Computed values

- Y6Ag5Tl in Cmmm, (010) surface: r²SCAN work function 3.4 eV
- HoCrO3 in Pnma: r²SCANh (remark: 4f levels left out) theoretical band gap 3.9 eV [expt.: band gap = 3.29 eV (powder, UV-Vis diffuse reflectance)]
- Hf3O in #167, (11-23) surface: r²SCAN (remark: on (11−23), next to Hf) barrier to splitting adsorbed N2 in r2SCAN 0.34 eV, energy of N2's fragments side by side in r2SCAN -7.92 eV, transition-state energy for splitting N2 in r2SCAN -3.613 eV
- LaMgGa in #189: r²SCAN shear modulus 37 GPa, Young's modulus 90 GPa
- alpha-Si3N4 in #159: DD-r²SCANH theoretical band gap 7.3 eV [expt.: optical gap = 5.6 eV (powder, diffuse reflectance edge)]
- SrAs2O6 in #162, (20-21) surface: r²SCAN surface energy 0.9 J/m²
- B2 TiRu: r²SCAN mean energy of a set of vacancies 2.60 eV
- PrPdHg5 in #123, (001) surface: RPBE (remark: relaxed again to a volume 8% larger than its try's) adsorption energy of H by RPBE 0.38 eV
- Ti3MoGa2 in #65: r²SCAN net moment 0.0 μB per atom
- Mn2O3 in Ibca: r²SCAN volume 10 Å³ per atom [expt.: Mn2O3 (Ia-3): volume = 10.45 Å³/atom (diffraction)]
- ScCo3Al2 in #164: r²SCAN energy of formation -0.4 eV per atom
- scheelite SrWO4: r²SCAN+U ΔSCF, scaled to measurement estimated energy of Ce³⁺'s lowest 4f-5d absorption 3.74 eV
- Hf2Zr2Co2In5 in P2/m: r²SCAN largest atomic moment 0.98 μB, magnetisation 0.00 T, size of the spin polarisation at Fermi level 0.00 %, lead of parallel spins over the best other order -27 meV per magnetic atom
- cubic antiperovskite Ca3BiN, (100) surface: r²SCAN (remark: may be polar) surface energy 1.0 J/m²
- Ir3Ge2 in #63: r²SCAN energy of formation -0.2 eV per atom
- HeHf36 in #187, spin-unpolarized: r²SCAN volume 22 Å³ per atom